First-principles data

When selenium incorporated on the sulfur sublattice in HgGe2S2 (R-3m) (1 out of 14) is calculated with r²SCAN, the energy of substitution is 0.07 eV.
In the lab, InSe (P-6m2) shows a = 4.005, c = 16.64 Å (X-ray diffraction). When ε-indium monoselenide (P-6m2) is calculated with r²SCAN+rVV10, the lattice constant a is 4.019 Å and the unit-cell parameter c is 16.84 Å.
When a neutral indium vacancy in InPtZr6 (Pm-3) (32-atom simulation cell) is calculated with HSE06, the DOS within ~0.4 eV of E_F is 0.791 states/eV per atom.
We ran LDA on magnesium incorporated on the indium sublattice (site 1 of 5) in GaIn5PSb5 (Cm) (1 out of 15) (remark: doubtful: it includes the strain energy of another functional's geometry) and found that its energy of substitution is -0.03 eV.
We ran vdW-DF-cx on tin incorporated on the silicon sublattice (3-fold site) in NiRhScSi3 (C2/m) (1 out of 24) (remark: doubtful: it includes the strain energy of another functional's geometry) and found that its energy of substitution is 0.93 eV.
When TiHfTe4 (110) (Imma) (5.5 Å slab) is calculated with HSE06, the calculated band gap is 0.91 eV.
We ran HSE06 on a neutral molybdenum vacancy in MoNb2Zr3N6 (P-6m2) (48-atom simulation cell) and found that its DOS within ~0.4 eV of E_F is 0.333 states/eV per atom.
We ran OFR2 on a neutral copper vacancy in CuScMg2 (P4mm) (32-atom simulation cell) and found that its DOS within ~0.4 eV of E_F is 0.662 states/eV per atom.
When the (10-10) surface of Nb2IrCo3 (P63/mmc) (4.1 Å film) is calculated with HSE06, the DOS within ~0.2 eV of E_F is 0.666 states/eV per atom.
When GaInAl2N4 (I-4) is calculated with r²SCAN, the transverse sound velocity v_t of the polycrystalline aggregate is 4.457 km s⁻¹ and the Debye temperature from elastic constants is 648.5 K.
When a neutral native nitrogen interstitial in Zr6NO2 (Pnnm) (vs. pure elements, 36 atoms/cell) is calculated with PBEsol, the formation enthalpy is -3.20 eV.
When La4Te3S (R-3m) is calculated with PBEsol, the heat of formation is -1.75 eV per atom.
When InCuPd2 (100) (I4/mmm) (6.1 Å slab) is calculated with HSE06, the DOS within ~0.2 eV of E_F is 0.265 states/eV per atom.
When Mg2RhIn3 (Pmma) is calculated with v2-sregTM, the DOS within ~0.4 eV of E_F is 0.344 states/eV per atom.
We ran r²SCAN on the (11-20) surface of Sc4InBiN2 (P-6m2) (8.2 Å film) and found that its mean nearest-neighbour distance is 2.365 Å, its film thickness t from the outermost nuclear positions is 8.161 Å and its closest atom–atom distance is 2.054 Å.
We ran r²SCAN on a neutral Pt vacancy (5-fold site) in Ca2Pt3InAl4 (P-4m2) (30-atom cell) and found that its DOS within ~0.4 eV of E_F is 0.454 states/eV per atom.
When the (110) surface of CdSiP2 (I-42d) (10.0 Å film) is calculated with HSE06, the VBM depth below vacuum is 5.89 eV.
When Pt5Rh2Ag2 (Imm2) is calculated with LDA (VWN), the DOS within ~0.4 eV of E_F is 1.486 states/eV per atom.
When vanadium incorporated on the cadmium sublattice (site 3 of 3) in Cd3MgTe4 (Pm) (1 out of 12) is calculated with HSE06, the calculated widest DOS gap near the Fermi level E_F is 1.548 eV, the calculated highest occupied to lowest unoccupied eigenvalue gap is 1.548 eV, the total spin moment per cell is 3 μB and the largest atomic spin magnetic moment is 2.633 μB.
We ran r²SCAN on a neutral Sr vacancy in SrAu2AgZn2 (P-3m1) (36-atom cell) (remark: doubtful) and found that its DOS within ~0.4 eV of E_F is 0.362 states/eV per atom.
We ran TM on Ag2AuPt (11-20) (R-3m) (5.6 Å slab) (remark: doubtful) and found that its DOS within ~0.2 eV of E_F is 0.546 states/eV per atom.
When Si substituting for In (site 1 of 2) in InSb-IV (Cmcm) (1 in 12) is calculated with PET-OMAD-S (machine-learned potential), the energy of substitution is 0.94 eV.
When neutral interstitial hydrogen in VTi2Ta3C6 (P-1) (vs. pure elements, 24 atoms/cell) is calculated with r²SCAN, the formation enthalpy is 1.31 eV.
When a (001) film of Ca4Sn2N (about 7 Å thick (on the ordered crystal's own axes), with Cd for the outermost Ca) is calculated with HSE06, the E_vac − E_F is 4.37 eV.